Computed values

Crystal & Symmetry & Case & expt. & Method & Remark & Result \\
\hline
ordered In0.875Ga0.125P0.75Sb0.25 & Cm & mercury substitutional on indium (site 4 of 5), substitution level 1/14 & - & hybrid DFT (HSE06) & - & calculated maximum bandgap in the neighbourhood of the Fermi energy 0.695 eV; calculated electronic gap between occupied and empty levels 0.000 eV \\
CoPt4Ni3Si4 (cobalt platinum nickel silicide) & Pm & - & - & HISS & - & D(E) averaged from about 0.4 eV below to about 0.4 eV above EF 0.164 states/eV per atom \\
PtAgCu3 & I4mm & neutral Pt vacancy, 45-atom cell, from the pure elements & - & hybrid DFT (HSE06) & doubtful: it includes the strain energy of another functional's geometry & formation enthalpy 1.49 eV \\
α-divanadium pentoxide & - & arsenic substitutional on oxygen (1-fold site), substitution level 1/20 & - & HLE17 & - & total magnetization of the cell 4.979 μ_B; largest local magnetic moment (spin contribution) 1.313 μ_B \\
Na2LiIrCl6 (sodium lithium iridium chloride) & R3 & neutral copper at an interstitial site, 40-atom supercell, elemental reference states & - & DFT (r2SCAN) & - & formation enthalpy 1.93 eV \\
Mg4In2N & I41/amd & neutral N vacancy, 28-atom cell & - & DFT-PBEsol & - & D(E) averaged from about 0.4 eV below to about 0.4 eV above EF 0.261 states/eV per atom \\
Cs2MgBr4 (cesium magnesium bromide) & I4/mmm & - & - & MS1 & doubtful & mh* (harmonic average over directions) 1.778 m0 \\
BiNiF6 (bismuth nickel fluoride) & R-3 & cadmium substitutional on nickel, substitution level 1/4 & - & DFT-PBEsol & doubtful: it relaxed to a cell whose proportions differ from the given one's by over 8% & D(E) averaged from about 0.4 eV below to about 0.4 eV above EF 0.206 states/eV per atom; spin polarisation of the electronic states near the Fermi level 65.28 %; total magnetization of the cell 2 μ_B; largest local magnetic moment (spin contribution) 0.646 μ_B \\
intermetallic BaMg3 & P63/mmc & - & - & r²SCAN+rVV10 & - & D(E) averaged from about 0.2 eV below to about 0.2 eV above EF 0.900 states/eV per atom \\
intermetallic Nb13W3 & Amm2 & neutral niobium vacancy (site 3 of 7), 32 atoms per supercell & - & optPBE-vdW & - & D(E) averaged from about 0.4 eV below to about 0.4 eV above EF 1.141 states/eV per atom \\
ZnSe (zinc monoselenide) & R3m & (11-20) facet, 10.0 Å thick & ZnSe (F-43m): surface energy 0.6 J/m² ((110) face, fracture energy, fracture experiments) & DFT-PBEsol & - & surface energy σ 0.39 J m⁻² \\
intermetallic MgLaGa2Al & I-4m2 & - & - & optB86b-vdW & - & D(E) averaged from about 0.4 eV below to about 0.4 eV above EF 0.445 states/eV per atom \\
ordered MgGeP0.5As1.5 & C2 & - & - & DFT (r2SCAN) & - & mh* (harmonic average over directions) 0.227 m0; Voigt–Reuss–Hill shear modulus 31.01 GPa; Young's modulus (Voigt–Reuss–Hill average) 79.94 GPa; VRH Poisson's ratio 0.289; polycrystalline P-wave velocity 5.176 km s⁻¹; polycrystalline shear wave velocity 2.820 km s⁻¹ \\
intermetallic MoCo8 & I4/mmm & (100) facet, 14.9 Å thick & - & DFT-PBEsol & - & mean nearest-neighbour (NN) spacing 2.402 Å; slab thickness d between the centres of the outermost atoms 13.49 Å; shortest interatomic distance d_min 2.313 Å \\
Mg3Gd & Fm-3m & (110) surface, 7.7 Å film & - & PBEsol+U & not the ground state; doubtful & D(E) averaged from about 0.2 eV below to about 0.2 eV above EF 0.800 states/eV per atom \\
Hg2SiTe4 & I-42m & - & - & DFT-PBEsol & - & mh* (harmonic average over directions) 0.155 m0; Voigt–Reuss–Hill shear modulus 12.69 GPa; Young's modulus (Voigt–Reuss–Hill average) 32.72 GPa; c11 41.05 GPa; c12 14.13 GPa \\
ZrSe3 & P21/m & - & band gap 1.1 eV (single crystal, 295 K, optical absorption) & MS1 & - & calculated Eg 0.75 eV \\
Zn5CdS2SeTe3 & Cm & - & - & GW (G0W0 from r²SCAN) & - & calculated Eg 1.97 eV \\
intermetallic Mg4La2PtPd & Amm2 & (010) facet, 6.4 Å thick & - & HISS & - & calculated Eg 0.00 eV \\
intermetallic Ir2Rh9Co & P4/mmm & neutral boron at an interstitial site, 48 atoms per supercell & - & DFT (r2SCAN) & not the ground state & D(E) averaged from about 0.4 eV below to about 0.4 eV above EF 1.146 states/eV per atom; spin polarisation of the electronic states near the Fermi level 0.78 %; largest local magnetic moment (spin contribution) 2.214 μ_B \\
CsCOF3 (cesium trifluoromethanolate) & P21/c & neutral fluorine vacancy (4-fold site), 24 atoms per supercell & - & hybrid DFT (HSE06) & - & calculated maximum bandgap in the neighbourhood of the Fermi energy 3.258 eV; calculated electronic gap between occupied and empty levels 3.258 eV; total magnetization of the cell 1 μ_B; largest local magnetic moment (spin contribution) 0.212 μ_B \\
La4Y2C3Se3 & C2/m & - & - & PET-OMat-S (machine-learned potential) & - & ΔEf -1.07 eV/atom \\
In2AlN3 & P-3m1 & - & - & HISS & - & calculated Eg 3.06 eV \\
intermetallic Ti5Co2 & P-1 & tantalum substitutional on titanium (12-fold site), substitution level 1/20 & - & r²SCAN+SOC & - & D(E) averaged from about 0.4 eV below to about 0.4 eV above EF 0.874 states/eV per atom \\
BaZnOS (barium zinc oxysulfide) & P3m1 & (11-20) facet, 8.0 Å thick & - & DFT-PBEsol & - & ionisation energy 4.44 eV \\
SrPd3Au2 & P6/mmm & neutral Sr-on-Au antisite, 36-atom cell, from the pure elements & - & r²SCAN+SOC & doubtful: it includes the strain energy of another functional's geometry & formation enthalpy 0.05 eV \\
intermetallic W5Ag2 & C2/m & (100) facet, 9.2 Å thick & - & DFT-PBEsol & - & D(E) averaged from about 0.2 eV below to about 0.2 eV above EF 0.659 states/eV per atom \\
ordered Cd0.375Zn0.625S0.625Se0.375 & Pm & bismuth substitutional on selenium (next to 3 Cd and 1 Zn), substitution level 1/6 & - & DD-RSH-CAM & doubtful & calculated maximum bandgap in the neighbourhood of the Fermi energy 0.256 eV; total magnetization of the cell 0.000 μ_B; largest local magnetic moment (spin contribution) 0.000 μ_B \\
ordered Sc0.5In0.25Al0.25N & P4/mmm & (110) facet, 8.9 Å thick & - & HSE12 & - & CBM depth below vacuum 2.75 eV \\
LaBiO2IBr & Imm2 & - & - & r²SCAN+rVV10 & - & mh* (harmonic average over directions) 1.330 m0; median energy of optical excitations 6.214 eV \\
Ta2Ru5As (tantalum ruthenium arsenide) & Pbam & (100) facet, 5.4 Å thick & - & hybrid DFT (HSE06) & doubtful: it includes the strain energy of another functional's geometry & surface energy σ 2.85 J m⁻² \\
ordered W0.5Mo0.5Ge0.25Si1.75 & Cm & - & - & DFT-PBEsol & - & D(E) averaged from about 0.4 eV below to about 0.4 eV above EF 0.138 states/eV per atom \\